Computed values

crystal & symmetry & case & lab value & functional & volume [Å³/atom] \\
\hline
niobium rhenium phosphide (NbReP₂) & Pmm2, no. 25 & - & - & revPBE & 15 \\
ScInAlGaO6 & R3 & 1 + 1 superlattice & - & MACE-MPA-0 (machine-learned potential) & 11 \\
CsAuO & Cmcm & - & CsAuO (I4/mmm): volume 26.54 Å³/atom (diffraction) & DFT-PBEsol & 30 \\
In₂AlGaP₂As₂ & Pm, no. 6 & 3 + 3 superlattice & - & GFN1-xTB (tight binding) & 24 \\
MnCo₂Ni intermetallic & P3m1, no. 156 & - & - & MEAM (force field) & 11 \\
Hg₂PbGeO₆ & R-3, no. 148 & 1 + 1 superlattice & - & MACE-MPA-0 (machine-learned potential) & 13 \\
AgAuCu₂Sn₂ intermetallic & I4mm, no. 107 & 1 + 1 superlattice & - & MACE-MPA-0 (machine-learned potential) & 19 \\
Fe2CoPt3NiRh & Pmm2 & 1 + 1 superlattice & - & DFT-PBE & 14 \\
indium aluminum arsenide (InAlAs₂) & Pmc2₁, no. 26 & - & - & DFT-PBEsol & 25 \\
zinc cadmium mercury sulfide (ZnCdHg₂S₄) & Pm, no. 6 & 2 + 2 superlattice & - & Stillinger-Weber (force field) & 24 \\
hexagonal close-packed palladium & - & - & Pd (Fm-3m): volume 14.71 Å³/atom (diffraction) & PET-OMat-S (machine-learned potential) & 15 \\
AlAg intermetallic & P4/nmm, no. 129 & 2 + 2 superlattice & AlAg (R-3m): volume 17.18 Å³/atom (diffraction) & EAM (force field) & 17 \\
BaSrPt₂Al₂ intermetallic & Pmm2, no. 25 & 2 + 2 superlattice & - & DFT-PBE & 26 \\
SnPbSTe & Pm, no. 6 & 2 + 2 superlattice & - & MACE-MPA-0 (machine-learned potential) & 32 \\
aluminum indium gallium antimonide (AlInGa₂Sb₄) & P3m1, no. 156 & 1 + 1 superlattice & - & DFT-PBEsol & 30 \\
plumbous bromide (PbBr₂) & P4₂/mnm, no. 136 & - & PbBr2 (Pnma): volume 30.34 Å³/atom (diffraction) & PET-OMAD-S (machine-learned potential) & 37 \\